DFT results

CHGNet 0.3.0 (machine-learned potential) gives wurtzite LiCl (remark: without LO-TO splitting) a highest Γ-point phonon frequency of 290 cm⁻¹. Experiment gives LiCl (Fm-3m) a highest zone-centre phonon of 201 cm⁻¹ (film, far-infrared transmission).

GFN1-xTB (tight binding) predicts that B₂NP (P-3m1, trigonal) (remark: without LO-TO splitting) has a highest Γ-point phonon frequency of 1132 cm⁻¹.

r²SCAN gives magnesium zinc oxide (Mg₃ZnO₄) (Pm-3m, cubic) (remark: without LO-TO splitting) a highest Γ-point phonon frequency of 532 cm⁻¹.

PET-OMAD-S (machine-learned potential) predicts that Li₅Cl₄Br (I4/mmm, tetragonal) (P = 16 GPa) (remark: without LO-TO splitting) has a highest Γ-point phonon frequency of 482 cm⁻¹. In experiments on LiBr0.2Cl0.8 (alloy, Fm-3m), the highest zone-centre phonon is 189 cm⁻¹ (film, 295 K, far-infrared transmission minimum).

PET-OMat-S (machine-learned potential) gives In₂NP (P3m1, trigonal) (remark: without LO-TO splitting) a highest Γ-point phonon frequency of 458 cm⁻¹.

BLYP predicts that wurtzite AlP (P6₃mc, hexagonal) (uniaxial [1-100] strain of +1%) (remark: without LO-TO splitting) has a highest Γ-point phonon frequency of 410 cm⁻¹.

SevenNet-l3i5 (machine-learned potential) predicts that SrIn₂Al₂ intermetallic (Imm2, orthorhombic) (remark: without LO-TO splitting) has a highest Γ-point phonon frequency of 273 cm⁻¹.

MACE-MPA-0 (machine-learned potential) predicts that Mn₂SeTe (R3m, rhombohedral) (remark: not the ground state; without LO-TO splitting) has a highest Γ-point phonon frequency of 201 cm⁻¹.

PBEsol predicts that rocksalt CrN (Fm-3m, cubic) (remark: not the ground state; without LO-TO splitting) has a highest Γ-point phonon frequency of 289 cm⁻¹. Experimentally, CrN (Fm-3m) has a highest zone-centre phonon of 403 cm⁻¹ (film, 300 K, far-infrared ellipsometry).

PBEsol predicts that Pb2SeTe (P4mm) (+0.5% uniaxial strain along [001]) (remark: without LO-TO splitting) has a highest Γ-point phonon frequency of 100 cm⁻¹.

MACE-MPA-0 (machine-learned potential) predicts that cesium palladium oxide (CsPd₂O₃) (R-3m, rhombohedral) (remark: without LO-TO splitting) has a highest Γ-point phonon frequency of 458 cm⁻¹.

PET-OMat-S+D3(BJ) (machine-learned potential) gives GeSiN₂ (P3m1, trigonal) (remark: without LO-TO splitting) a highest Γ-point phonon frequency of 888 cm⁻¹.

PBEsol gives strontium hafnium titanium oxide (Sr₂HfTiO₆) (Amm2, orthorhombic) (remark: without LO-TO splitting) a highest Γ-point phonon frequency of 781 cm⁻¹.

MACE-MPA-0 (machine-learned potential) gives gold sodium silver selenide (Au₂Na₃Ag₃Se₄) (Cm, monoclinic) (remark: without LO-TO splitting) a highest Γ-point phonon frequency of 252 cm⁻¹.

PBEsol predicts that Sc2AlN3 (Immm) (-1.5% biaxial strain in the (001) plane) (remark: without LO-TO splitting) has a highest Γ-point phonon frequency of 638 cm⁻¹.

MACE-MPA-0 (machine-learned potential) predicts that Lu₂Zr₂O₇ pyrochlore (remark: without LO-TO splitting) has a highest Γ-point phonon frequency of 761 cm⁻¹.

PBEsol predicts that YSc2N3 (Immm) (+0.5% uniaxial strain along [100]) (remark: without LO-TO splitting) has a highest Γ-point phonon frequency of 545 cm⁻¹.

r²SCAN gives Ge₃Si (P3m1, trigonal) ((0001) biaxial strain, ε = +0.75%) (remark: without LO-TO splitting) a highest Γ-point phonon frequency of 403 cm⁻¹.

r2SCAN+D3(BJ)-ATM predicts that cesium arsenide (Cs₃As) (Fm-3m, cubic) (P = 2 GPa) (remark: without LO-TO splitting) has a highest Γ-point phonon frequency of 101 cm⁻¹.

r²SCAN predicts that Pb₄SSe₃ (P4/mmm, tetragonal) (uniaxial [001] strain of -4.5%, laterally clamped) (remark: without LO-TO splitting) has a highest Γ-point phonon frequency of 220 cm⁻¹.

rigid-ion Morse (force field) predicts that barium strontium zirconium oxide (BaSrZr₂O₆) (Fm-3m, cubic) (remark: without LO-TO splitting) has a highest Γ-point phonon frequency of 954 cm⁻¹.

PBEsol predicts that sodium chromium selenide (NaCrSe₂) (R-3m, rhombohedral) (fixed NaCrS₂ cell) (remark: without LO-TO splitting) has a highest Γ-point phonon frequency of 296 cm⁻¹.

LDA predicts that rocksalt InN (remark: without LO-TO splitting) has a highest Γ-point phonon frequency of 287 cm⁻¹. As measured, InN (F-43m) has a highest zone-centre phonon of 457 cm⁻¹ (film, Raman scattering).

MACE-MPA-0 (machine-learned potential) gives InB₂P₃ (Imm2, orthorhombic) (remark: without LO-TO splitting) a highest Γ-point phonon frequency of 486 cm⁻¹.